## V$_{7}$Cr$_{2}$B$_{2}$C$_{7}$ (Cmmm)
PBE results
mass density: 5.89 g/cm^3
E$_{coh}$: 6.79 eV atom⁻¹
DOS at the Fermi level: 0.50 per eV per atom

## CaUO$_{4}$ (R$\bar{3}$m)
r2SCAN+rVV10 results
volume per atom: 12.6 Å³ per atom

## LiAlTiO$_{4}$ (Imma)
HSE06 results
calculated energy gap: 4.34 eV

## K$_{5}$Mo$_{11}$O$_{31}$ (Pm)
r2SCAN+U results
remark: the magnetic order is undecided
net magnetization: 0.12 Bohr magnetons per atom

## EuCu2Ge2 (I4/mmm)
r2SCAN results
largest atomic magnetic moment: 6.73 Bohr magnetons
saturation magnetization: 0.00 T
absolute DOS spin polarization at E$_{F}$: 0.0 %
energy gain of the FM state over the most stable alternative spin configuration: -10 meV per magnetic atom
lab value: ordered moment = 6.7 μB (polycrystal, for Eu, 5 K, neutron powder diffraction)

## CrVO4-type TiPO$_{4}$ (Cmcm)
r2SCAN+U results
B$_{0}$: 106 GPa
lab value: bulk modulus = 72 GPa (single crystal, room-temperature X-ray diffraction under pressure)

## LaPd$_{2}$Ga (Cmcm)
r2SCAN results
mass density: 8.80 g/cm^3
energy relative to competing phases: 54 meV per atom
E$_{coh}$: 4.59 eV atom⁻¹
DOS at the Fermi level: 0.48 per eV per atom

## Tl$_{2}$TiF$_{6}$ (P$\bar{3}$m1)
r2SCAN+rVV10 results
volume per atom: 15.6 Å³ per atom

## SrEu(CO3)2 (R3m)
r2SCAN+rVV10 results
remark: the magnetic order is undecided
largest atomic magnetic moment: 6.77 Bohr magnetons
saturation magnetization: 0.66 T
energy gain of the FM state over the most stable alternative spin configuration: 1 meV per magnetic atom

## CuCd$_{2}$InSe$_{4}$ (Cm)
r2SCAN+rVV10 results
volume per atom: 26.2 Å³ per atom

## MgP$_{4}$ (P2$_{1}$/c)
DD-r2SCANH results
DD-r2SCANH minimum direct gap minus fundamental gap: 0.07 eV

## KFe(CO$_{3}$)$_{2}$ (R$\bar{3}$)
r2SCAN results
largest atomic magnetic moment: 3.96 Bohr magnetons
saturation magnetization: 0.00 T
energy gain of the FM state over the most stable alternative spin configuration: -29 meV per magnetic atom